DFT results

| Compound | Symmetry | System | Functional | Calculated band gap [eV] | experiment |
|---|---|---|---|---|---|
| AlSr$_{3}$O | Pm$\bar{3}$m, no. 221 | - | DFT (r2SCAN) | 0.0 | - |
| InCuSrSe$_{3}$(010) slab | P2$_{1}$/m, no. 11 | thickness t = 10.1 Å | DFT-PBEsol | 1.0 | - |
| Ti$_{2}$CF$_{2}$ | P$\bar{3}$m1, no. 164 | two-dimensional (2D) nanosheet, 3-layer | HSE06+D3(BJ) | 0.0 | - |
| Sn$_{2}$PbSe$_{2}$Te(11$\bar{2}$0) slab | P3m1, no. 156 | thickness t = 6.5 Å | HISS+SOC | 0.8 | - |
| SrTe | P63/mmc | - | optPBE-vdW | 1.9 | SrTe (Fm-3m): smallest direct gap = 3.6 eV (optical spectroscopy) |
| Ag$_{2}$Ca$_{3}$F$_{8}$ | P2/m, no. 10 | - | HSE03+SOC | 4.0 | - |
| AlNiCa(010) slab | Pbcm, no. 57 | thickness t = 3.7 Å | DFT (LDA) | 0.0 | - |
| In$_{2}$Ni$_{5}$Co | I4/mmm, no. 139 | - | hybrid DFT (HSE06) | 0.0 | - |
| InBiSe$_{3}$(100) slab | Pnma, no. 62 | thickness t = 9.8 Å | HSE03+SOC | 1.3 | InBiSe3 (alloy, R-3m): band gap = 0.85 eV (film, optical) |
| YCa$_{4}$Se$_{5}$ | I4/m, no. 87 | - | DFT (LDA) | 0.0 | - |
| Sn$_{6}$InNi$_{4}$ | I$\bar{4}$2m, no. 121 | - | hybrid DFT (HSE06) | 0.0 | - |
| Au2Cu3 | R-3m | (0001) surface, 3.6 Å film | DFT-PBEsol | 0.0 | - |